Bi5SbS4Te5 (space group P3m1), +1% biaxial strain in the (0001) plane by rev-vdW-DF2 -> volume 30.5 Å³/atom
MoWNbS₆ (space group P3m1, No. 156), -3% uniaxial strain along [11-20] by r2SCAN+D3(BJ) -> volume 17.9 Å³/atom
AlFe₂Sc₂ (space group Immm, No. 71) by PET-OMat-S (machine-learned potential) -> volume 16.2 Å³/atom
MgGeAs₂ (space group I4̄2d, No. 122) by MACE-MPA-0 (machine-learned potential) -> volume 25.6 Å³/atom
C5H5N3S (space group P-1) by rVV10 -> volume 10.5 Å³/atom
GaY (space group Cmcm, No. 63), +2% uniaxial strain along [100] by PET-OMAD-S (machine-learned potential) -> volume 23.3 Å³/atom [experimental value: unstrained GaY (Cmcm): volume 23.79 Å³/atom (diffraction)]
CoFe₃Mn (space group I4mm, No. 107) by PET-OMat-S (machine-learned potential) -> volume 11.4 Å³/atom
In₃Ba₇O₂ (space group Cmmm, No. 65) by SevenNet-l3i5 (machine-learned potential) -> volume 34.6 Å³/atom
ordered Cs₃OCl₀.₅Br₀.₅ (space group Cmmm, No. 65) by MACE-MPA-0 (machine-learned potential) -> volume 38.3 Å³/atom
Zr4Ir4Si3Ge (space group Pm), -1.5% uniaxial strain along [100] by MACE-MPA-0 (machine-learned potential) -> volume 16.4 Å³/atom
C₂Cl₄N₃P (space group Cmcm, No. 63), at 0.5 GPa by HSE06+D3 -> volume 19.5 Å³/atom
Al₄CuZnO₈ (space group F4̄3m, No. 216), at 2 GPa by SevenNet-0 (machine-learned potential) -> volume 9.7 Å³/atom